Simulation summary

ZrIrS4 (space group Pm) / r2SCAN+rVV10 / energy of formation: -1.01 eV per atom
W (space group P63/mmc) / r2SCAN / volume: 16.3 Å³ per atom [expt.: W (Im-3m): volume = 15.85 Å³/atom (diffraction)]
Bi2CuInO6 (space group P2/c) / r2SCAN+rVV10 / volume: 13.7 Å³ per atom
K8Pb2O7(O2) (space group P1), (011) facet / r2SCAN / surface energy: 0.37 J/m²
SrSc2O4 (space group Cmcm), spin-unpolarized / r2SCAN / density: 4.56 g/cm³ / cohesive energy: 6.65 eV/atom [expt.: SrSc2O4 (Pnma): density = 4.59 g/cm³]
CaMnZnP2 (space group P21/m) / r2SCAN / bulk modulus: 69 GPa
NaPmO2 (space group R-3m) / r2SCAN / energy of formation: -2.87 eV per atom
Na2Ti3F8 (space group C2/m) / r2SCAN+U (remark: the magnetic order is undecided) / largest atomic moment: 1.40 μB / magnetisation: 0.13 T / lead of parallel spins over the best other order: -29 meV per magnetic atom
SnV2O6 (space group P-31m) / r2SCAN / net moment: 0.22 μB per atom
BaHgGe2O6 (space group P-1), spin-unpolarized / r2SCAN / density: 6.30 g/cm³ / cohesive energy: 4.58 eV/atom
calcite-type FeBO3 / r2SCAN+U / largest altermagnetic splitting: 0.37 eV / mean altermagnetic splitting: 0.059 eV / lead of the best altermagnetic order over the best other: 38.1 meV per magnetic atom
Th2PaAuAs2 (space group P-3m1), (01-12) facet / r2SCAN+rVV10 / surface energy: 1.15 J/m²
Mn3Be3C (space group Fd-3m) / r2SCAN / shear modulus: 129 GPa / Young's modulus: 295 GPa
TcOs2Sb6 (space group Pnnm) / r2SCAN (remark: the magnetic order is undecided) / largest atomic moment: 0.77 μB / magnetisation: 0.06 T / size of the spin polarisation at Fermi level: 96 % / lead of parallel spins over the best other order: 4 meV per magnetic atom
Mg3Ti3O8 (space group C2/c), transition: Néel / HSE06 fit to orders / Curie-Weiss temperature by the fit to orders in HSE06: -2 K
A15 Nb3Te, (221) facet / r2SCAN / work function: 3.69 eV
Mn2GeSe5 (space group P3m1) / r2SCAN+rVV10 (remark: the magnetic order is undecided) / largest atomic moment: 3.53 μB / magnetisation: 0.43 T / size of the spin polarisation at Fermi level: 87 % / lead of parallel spins over the best other order: 3 meV per magnetic atom
Li8Mn3Si4O15 (space group P21) / r2SCAN+U / shear modulus: 48 GPa / Young's modulus: 122 GPa
Cu2HgBeO5 (space group P-4m2) / r2SCAN+rVV10 / volume: 11.3 Å³ per atom
CuGaMoO5 (space group P-1) / r2SCAN+rVV10 / energy of formation: -1.80 eV per atom
NaAgSe (space group P4/nmm) / r2SCAN / energy of formation: -0.75 eV per atom
Bi2Ni2S5 (space group C2/m) / r2SCAN / calculated band gap: 0.59 eV
TiMo3C4 (space group R-3m) / r2SCAN / bulk modulus: 337 GPa
ScZn2Ga (space group Pnma) / r2SCAN / volume: 16.4 Å³ per atom
Ti3Cr2Ga3O (space group P63/mcm), double counting: fixed, bands: pbesol, kelvin: 600 / PBEsol+DMFT at 600 K with a fixed double counting / magnetic ions' share of the states at the poorer edge of the gap by DMFT, taken as 0 if there is no gap or a wide band sets it: 0.00 %
Ni3Cr4NbO12 (space group P1) / r2SCAN+U / bulk modulus: 206 GPa
Li6Mn2O5F3 (space group Cc) / r2SCAN+U / density: 3.55 g/cm³ / energy above competing phases: 66 meV/atom
Ca5Cu4S7 (space group P63/mmc) / r2SCAN / net moment: 0.00 μB per atom
CoAl2S4 (space group I-4) / r2SCAN+rVV10 / density: 2.82 g/cm³ / cohesive energy: 4.57 eV/atom
Zn3Ge3N4 (space group I212121) / r2SCAN / volume: 12.8 Å³ per atom
FeSi-type RhSi / r2SCAN / centre of the filled Rh d states: -3.54 eV
Mn5ZrO8 (space group C2221) / HSE06 / calculated least direct gap: 1.97 eV